DFT results

Ti₄PAsBiSb (P2/m) by HSE06 -> volume 18.8 Å³ per atom
CaRuPtSi₂ (I4̄m2) by optB86b-vdW -> volume 16.9 Å³ per atom
Cs₂MgH₄ (I4/mmm) by PBEsol -> volume 18.7 Å³ per atom [experiment: Cs2MgH4 (Pnma): volume = 23.59 Å³/atom (diffraction)]
Mg2HgZnS4 (P3m1) by MACE-MPA-0 (machine-learned potential) -> volume 23.4 Å³ per atom
CaTl2SiSe4 (I-42m) by r2SCAN -> volume 28.3 Å³ per atom
SrVNiAs₂ (I4̄m2) by N12 -> volume 18.4 Å³ per atom
WTi2TaC4 (R3m) by PBEsol -> volume 10.2 Å³ per atom
WPd₂Ag (P4/mmm) by HSE06 -> volume 15.5 Å³ per atom
MgZnGe₂As₄ (I4̄) by r2SCAN+SOC -> volume 23.6 Å³ per atom
HfMoTi₂S₈ (P3m1) by r2SCAN+rVV10 -> volume 19.6 Å³ per atom
Sn4SSe2Te (P4/mmm) by SevenNet-l3i5 (machine-learned potential) -> volume 28.3 Å³ per atom
Al₂Cu (C2/m) by r2SCAN -> volume 14.3 Å³ per atom [experiment: Al2Cu (I4/mcm): volume = 14.96 Å³/atom (diffraction)]
Pb₂SeTe (Pmmn) by HSE06 -> volume 32.4 Å³ per atom
Hf₂ZrTe₅Se (Cm) by r2SCAN+D3(BJ)-ATM -> volume 30.4 Å³ per atom
Pt₄AgTiCu₄ (Pmmm) by r2SCAN+SOC -> volume 14.0 Å³ per atom
Rb₄SnP₂ (R3̄m) by r2SCAN -> volume 41.4 Å³ per atom
Cr₂Ni (Fd3̄m) by PBEsol -> volume 11.3 Å³ per atom
Ni₃Sn (I4/mmm), (110) in-plane biaxial strain of -3% by r2SCAN -> volume 12.3 Å³ per atom [experiment: unstrained Ni3Sn (Fm-3m): volume = 13.37 Å³/atom (diffraction)]
beta-tellurium trioxide, at p = 6 GPa by PET-OMAD-S (machine-learned potential) -> volume 11.5 Å³ per atom [experiment: TeO3 (R-3c) at ambient pressure: volume = 11.35 Å³/atom (diffraction)]
Sc5AlN6 (Pmmm) by PBEsol -> volume 10.8 Å³ per atom
CaTi2Se5 (C2) by MACE-MPA-0 (machine-learned potential) (remark: doubtful: it relaxed to a cell whose proportions differ from the given one's by over 8%) -> volume 25.4 Å³ per atom
GdY₅Ag₄Al₂ (I4/mmm) by HSE06 -> volume 24.1 Å³ per atom
GaAl₃N₂Bi₂ (Cmm2) by HSE06 -> volume 19.9 Å³ per atom
bcc potassium metal, (001) in-plane biaxial strain of +1% by r2SCAN -> volume 76.9 Å³ per atom [experiment: unstrained K (Im-3m): volume = 71.77 Å³/atom (66 K, diffraction)]